CsTbHgSe$_3$ [Cmcm] by HSE06 (remark: 4f levels left out) => computed band gap 2.3 eV
Ag$_7$ZnMnGa$_7$O$_8$S$_8$ [P1] by HSE06 => computed band gap 1.8 eV
ZnSi$_7$AsP [R3m] by HSE06 => computed band gap 0.0 eV
Zr$_3$Au$_4$Sn$_4$ [Immm] by HSE06 => computed band gap 0.0 eV
SrLaBiTe [F-43m] by r2SCAN+rVV10 => computed band gap 0.6 eV
Sr$_2$Y$_2$O$_5$ [Cmcm] by HSE06 => computed band gap 4.8 eV
tetragonal LaVO4 [I41/amd] by G0W0 with spin-orbit coupling => computed band gap 5.2 eV; vs measured: LaVO4 (monoclinic monazite, P21/c): band gap 3.5 eV (powder)
Ac$_4$SiP$_2$Se [P4/mmm] by HSE06 => computed band gap 0.0 eV